We ran r²SCAN on a nanosheet of PdTa2Te6 (space group C2/m) (2L) and found that its work function φ is 4.8 eV.

We ran GGA-PBEsol on La3Cu (space group Pnma) and found that its V/N is 29 Å3/atom.

When V2Sn (space group I4/mmm) is calculated with LDA (remark: doubtful: it includes the strain energy of another functional's geometry), the enthalpy of formation is -0.1 eV atom⁻¹.

When WMoSSe3 (space group Pm) is calculated with rev-vdW-DF2, the enthalpy of formation is -0.7 eV atom⁻¹.

We ran r²SCAN on Cl_Te (site 4 of 4) in MgCd2SeTe2 (space group P3m1) (1 in every 12 substituted) (remark: doubtful: the k-mesh, or the interpolation on it, may be too coarse) and found that its ⟨d⟩ from the doped site to its 4 NNs is 2.783 angstrom and its relative change in volume per atom is -0.216 %.

When Cd_Au in YAuAl (space group Pnma) (1 in every 8 substituted) is calculated with r²SCAN, the energy of substitution is 1.5 eV.

When Si_O (site 3 of 5) in B-type yttrium oxide (1 in every 27 substituted) is calculated with HSE06 (remark: doubtful: the result may have an error that comes from the set-up or the analysis), the ⟨d⟩ from the doped site to its 4 NNs is 2.661 angstrom.

When the (101) surface of Mn3B2 (space group P4/mbm) (7.7 Å film) is calculated with GGA-PBEsol, the net magnetization is 0.7 Bohr magnetons per atom.

We ran r²SCAN on Ti2TaNbC2 (space group P3m1) and found that its unit-cell parameter a is 3.087 angstrom and its lattice constant c is 19.72 angstrom.

We ran SOGGA on Mn_Ni in MoNiAl10 (space group R-3) (1 in every 4 substituted) and found that its energy of substitution is -0.6 eV.

We ran r²SCAN on neutral Vac_Ca in Ca3Ni4Si4 (space group I-43m) (calculated in a cell of 33 atoms) and found that its mean density of states in a window of roughly ±0.4 eV centred on E_F is 0.501 states/eV per atom.

When neutral Vac_Ag (14-fold site) in CaMg2LaAg4 (space group R-3m) (vs. pure elements, 32 atoms/cell) is calculated with r²SCAN+D4 (remark: doubtful: it includes the strain energy of another functional's geometry), the E_form is 0.6 eV.

We ran SCAN+rVV10 on neutral Vac_Mg (site 1 of 2) in Mg4Ta3TiN8 (space group R-3m) (vs. pure elements, 32 atoms/cell) (remark: doubtful: it includes the strain energy of another functional's geometry) and found that its E_form is 2.0 eV.

We ran GGA-PBEsol on Sn_P (4-fold site) in Sr2Zn2P3 (space group P-1) (1 in every 12 substituted) and found that its energy of substitution is 1.8 eV.

We ran r²SCAN+rVV10 on half-Heusler MnPtSn (space group F-43m) and found that its V/N is 20 Å3/atom. As measured, it has a volume of 20.47 Å³/atom (diffraction).

When Ru3Co(10-10) surface (space group P63/mmc) (4.6 Å thin film) is calculated with vdW-DF3-opt1, the work function φ is 5.2 eV.

When Cr substituting for Ti in C15 TiCo2 (space group Fd-3m) (1 in 8) is calculated with r²SCAN, the unit-cell parameter a is 6.677 angstrom, the ⟨d⟩ from the doped site to its 16 NNs is 2.783 angstrom and the relative change in volume per atom is 4.579 %.

When barium azide(010) surface (space group P21/m) (6.5 Å thin film) is calculated with LDA, the calculated energy gap is 3.9 eV.

We ran HSE06 on Sc2Pt4AlGe(010) surface (space group Amm2) (5.3 Å thin film) (remark: doubtful: it includes the strain energy of another functional's geometry) and found that its E_surf is 1.8 J m-2.

We ran GGA-PBEsol on As_Sb in InAl4PSb4 (space group I-4) (1 in every 12 substituted) and found that its calculated largest energy gap near the Fermi level is 1.152 eV and its calculated energy gap between occupied and unoccupied states is 1.152 eV.

When neutral Vac_Zr in ZrTa3C4 (space group R-3m) (vs. pure elements, 32 atoms/cell) is calculated with GGA-PBEsol, the E_form is 6.4 eV.

When P_Si (site 2 of 4) in CSi7 (space group P-4m2) (1 in every 28 substituted) is calculated with PET-OMat-S (machine-learned potential), the energy of substitution is 0.5 eV.

We ran LAK on S_O in BaCu2O4 (space group I41/a) (1 in every 16 substituted) and found that its calculated largest energy gap near the Fermi level is 0.800 eV and its calculated energy gap between occupied and unoccupied states is 0.800 eV.

When O_S (site 2 of 2) in ordered Mg0.5Zn0.5S (space group Pna21) (1 in every 16 substituted) is calculated with EV93, the calculated largest energy gap near the Fermi level is 3.261 eV and the calculated energy gap between occupied and unoccupied states is 3.261 eV.

We ran mBEEF on neutral Vac_Ca (site 1 of 2) in KCa2O6I (space group R3) (vs. pure elements, 40 atoms/cell) (remark: doubtful: it includes the strain energy of another functional's geometry) and found that its E_form is 9.5 eV.

We ran r²SCAN on Pd substituting for Ni (next to 4 Co, 2 Fe, 2 Mn and 4 Ni) in MnFeCo2Ni4 (space group P-4m2) (1 in 16) and found that its unit-cell parameter a is 3.566 angstrom, its lattice constant c is 7.075 angstrom, its ⟨d⟩ from the doped site to its 12 NNs is 2.561 angstrom and its relative change in volume per atom is 1.670 %.

When AuAgIn(110) surface (space group I4mm) (6.7 Å thin film) is calculated with HISS (remark: doubtful), the work function φ is 4.3 eV.

We ran SevenNet-l3i5 (machine-learned potential) on Mo_Ti in L21 TiPd2Al (1 in every 8 substituted) and found that its energy of substitution is 2.0 eV.

When a nanosheet of ZrSe2Cl2 is calculated with HSE06, the unit-cell parameter a is 6.543 angstrom, the b-axis length is 12.21 angstrom and the geometric thickness (center to center of the outermost atoms) is 4.253 angstrom.

We ran HISS on a sheet of MoTe2 (space group P63mc) (2 layers) and found that its ionisation energy is 5.3 eV. In experiments on MoTe2 (P63/mmc), the ionisation energy is 4.9 eV ((0001) face, photoemission).

We ran DD-RSH-CAM on As substituting for Se (next to 4 Cd) in BeCd4Se5 (space group I-4) (1 in 15) and found that its calculated largest energy gap near the Fermi level is 1.197 eV, its calculated energy gap between occupied and unoccupied states is 0.542 eV, its net spin magnetic moment per cell is 1 μB and its maximum local spin moment is 0.375 μB.

We ran HSE06 on MoWOsTe4 (space group P-1) and found that its V/N is 26 Å3/atom.